First-principles data

[HSE06 hybrid DFT] Cu2GeSTe2 (Cm): theoretical band gap = 0.00 eV
[DD-r2SCANH] zinc-blende BePo (No. 216): theoretical band gap = 2.45 eV
[HSE06+D3] HfZrS3Te (Pm): theoretical band gap = 0.48 eV
[HSE12s] TiAu, (100) film, about 14 Å thick, with Cu for the outermost Au: theoretical band gap = 0.00 eV
[r2SCAN0] Ca6HfSe5S3 (No. 42): theoretical band gap = 3.89 eV
[TASK] (11-20) BaPdZnAl surface (No. 160), 4.4 Å thick film: theoretical band gap = 0.00 eV
[HSE06 hybrid DFT] Ti2ZnAl (No. 123): theoretical band gap = 0.00 eV
[HSE06 hybrid DFT] CsTlTe (No. 156): theoretical band gap = 2.14 eV
[HSE06 hybrid DFT] (100) TaNbIn surface (No. 107), 3.5 Å thick film: theoretical band gap = 0.00 eV
[r2SCAN-L] GdPdBi (F-43m): theoretical band gap = 0.18 eV; vs experimental value: band gap = 0.07 eV (polycrystal, thermal activation of resistivity above room temperature)
[DFT (PBEsol)] Ca4Cu8SiGeAs6 (No. 121): theoretical band gap = 0.00 eV
[HSE03] InGaS2 (Cm), sheet, 2 layers: theoretical band gap = 2.46 eV
[PBEsol+DMFT] Fe5Pt (No. 166) (remark: not the ground state): theoretical band gap = 0.00 eV
[HSE06 hybrid DFT] MgAg2SnSe4 (No. 5): theoretical band gap = 1.33 eV
[HSE06 hybrid DFT] (10-10) Y3PtZn2 surface (No. 164), 8.5 Å thick film: theoretical band gap = 0.00 eV
[HSE06 hybrid DFT] Hf5Fe4Al (P4/mmm): theoretical band gap = 0.00 eV